Compound; Symmetry; Case; Method; Bulk modulus K [GPa]; measured
BiNa2RbCs3As; P3m1, #156; -; MACE-MPA-0 (machine-learned potential); 10; -
AlGa2AgLa; I-4m2, #119; -; PET-OMat-S (machine-learned potential); 74; -
TiV4Cr; F-43m; -; DFT (PBEsol); 184; -
Al3Co2Mn; I4/mmm, #139; -; PET-OMat-S (machine-learned potential); 161; -
MoCrV2; P4/mmm, #123; on the lattice of V2CrMn; PET-OMat-S (machine-learned potential); 344; -
Tl2LaAcTe3Se; P1, #1; -; PET-OMat-S (machine-learned potential); 25; -
Al4Cu5; I4/mmm, #139; -; MACE-MPA-0 (machine-learned potential); 119; -
Au2PtMg3; P4/mmm, #123; -; PET-OMAD-S (machine-learned potential); 96; -
NiPdTi2Si4; Pm, #6; -; PET-OMat-S (machine-learned potential); 151; -
VO2; C2/m; -; MACE-MPA-0 (machine-learned potential); 150; VO2 (monoclinic M1, P21/c): bulk modulus 194 GPa (single crystal, 300 K, single-crystal XRD equation of state)
IrCu2Al4; Cmmm; -; DFT (r2SCAN); 150; -
MgYNO; Pca21; on the lattice of MgLaNO; SevenNet-0 (machine-learned potential); 51; -